DFT results

Crystal & Space group & Case & Functional & Remark & Calculated E$_{g}$ [eV] & lab value \\
\hline
In2TeMoO8 & Cmmm & - & PBEsol+DMFT & doubtful: the cell's symmetry or starting geometry may have kept it from a lower structure & 0.0 & - \\
pyrite-type ruthenia & - & - & revTPSS & - & 0.0 & RuO2 (P42/mnm): band gap 0 eV (a metal, no gap) \\
tetragonal Bi2 La2 P1 Sc2 & I4/mmm & - & PBEsol & - & 0.0 & - \\
tetragonal N1 Ti1 V3 & P4/mmm & - & HSE06 & - & 0.0 & - \\
tetragonal Mg1 Ni1 Pt2(100) & I4/mmm & 7.8 Å film & r²SCAN+rVV10 & - & 0.0 & - \\
Zr6B2CS3 & C2/m & (100) surface, 15.0 Å film & HSE06 & - & 0.0 & - \\
monoclinic Ag2 Cu3 In1(010) & Cm & 4.6 Å film & HSE06 & - & 0.0 & - \\
CoPt5 & Cmmm & (100) surface, 7.7 Å film & HSE03 & - & 0.0 & - \\
rhombohedral Mg2 Pb3 S3 Se2(11$\bar{2}$0) & R3m & 4.0 Å film & HISS+SOC & - & 3.0 & - \\
rhombohedral Al2 Mg1 Pt4 Y1(11$\bar{2}$0) & R$\bar{3}$m & 6.4 Å film & HSE06 & - & 0.0 & - \\
rhombohedral rubidium hexafluorobismuthate & R$\bar{3}$ & - & LDA & - & 3.2 & - \\
In1 Sc1 Zr1 & - & (100)-oriented film, about 8 Å thick, with Tl for the outermost In & TASK & - & 0.0 & - \\
HfPdNiAl & P-3m1 & (11-20) surface, 10.4 Å film & HISS & - & 0.0 & - \\
tetragonal Ge2 Ru2 Y1(100) & I4/mmm & 6.3 Å film & HSE06 & - & 0.0 & - \\
orthorhombic Ba1 In5 Ir2 & Immm & - & optPBE-vdW & - & 0.0 & - \\
tetragonal Cd1 Hg2 S3(100) & I$\bar{4}$m2 & 4.1 Å film & HSE06 & - & 2.3 & - \\
InVSe2 & P-6m2 & - & r²SCAN & - & 0.0 & - \\
rhombohedral calcium titanium trioxide(10$\bar{1}$1) & R$\bar{3}$ & 4.4 Å film & HSE06 & - & 4.9 & bulk CaTiO3 (orthorhombic, Pnma): band gap 3.6 eV \\
monoclinic Hf1 Te8 Ti1 Zr2 & P2/m & 2D form, 1 layer & r²SCAN+D3(BJ) & - & 0.0 & - \\
Pt1 Rh8 & - & (110)-oriented film, about 11 Å thick ({100} on the underlying cubic axes), with Au for the outermost Rh & HSE06 & - & 0.0 & - \\
Al3 Mn1 & - & (100)-oriented film, about 9 Å thick & HISS & - & 0.0 & - \\
tetragonal Hf5 Ru4 V1(110) & P4/mmm & 6.8 Å film & HISS & - & 0.0 & - \\
Ca2CdSi & Fm-3m & - & HSE06 & - & 0.0 & - \\
monoclinic S1 Sb6 Te8 & Cm & 2D form, 1 layer & r²SCAN+D3(BJ) & - & 1.0 & - \\